Calculations on KNbO3 [Pm-3m] with LAK yield a formation energy of -2.82 eV atom⁻¹. In experiments on KNbO3 (orthorhombic perovskite, Amm2), the formation enthalpy is -2.769 eV/atom (powder, 298 K, oxide melt solution calorimetry with thermochemical cycle). Calculations on calcium zinc oxysulfide [P63mc, no. 186] with r²SCAN yield a formation energy of -2.10 eV atom⁻¹. With LAK, we obtain for iridarsenite (iridium diarsenide) [P21/c, no. 14] a formation energy of -0.51 eV atom⁻¹. With PBE+D3, we obtain for Ba3Bi2TeO9 [P-3c1, no. 165] a formation energy of -2.00 eV atom⁻¹. Calculations on delafossite PdCrO2 with optB88-vdW yield a formation energy of -1.59 eV atom⁻¹. Calculations on half-Heusler LuPtBi with optB86b-vdW yield a formation energy of -0.96 eV atom⁻¹. Calculations on zircon gadolinium vanadate with RPBE yield a formation energy of -2.88 eV atom⁻¹. Calculations on Ba3InS4Cl [I4/mcm, no. 140] with SCAN yield a formation energy of -2.11 eV atom⁻¹. Calculations on BGSe [Pc, no. 7] with r2SCANh yield a formation energy of -1.08 eV atom⁻¹. With AM05, we obtain for Ni3Sn4 intermetallic [C2/m, no. 12] a formation energy of -0.29 eV atom⁻¹. Experimentally, Ni3Sn4 (C2/m) has a formation enthalpy of -0.249 eV per atom. With BEEF-vdW, we obtain for β-gallium oxide [C2/m, no. 12] a formation energy of -1.82 eV atom⁻¹. Experiment gives it a formation enthalpy of -1089.1 kJ/mol (β, monoclinic). Calculations on zinc phosphorus trisulfide [C2/m, no. 12] with OFR2 yield a formation energy of -0.46 eV atom⁻¹.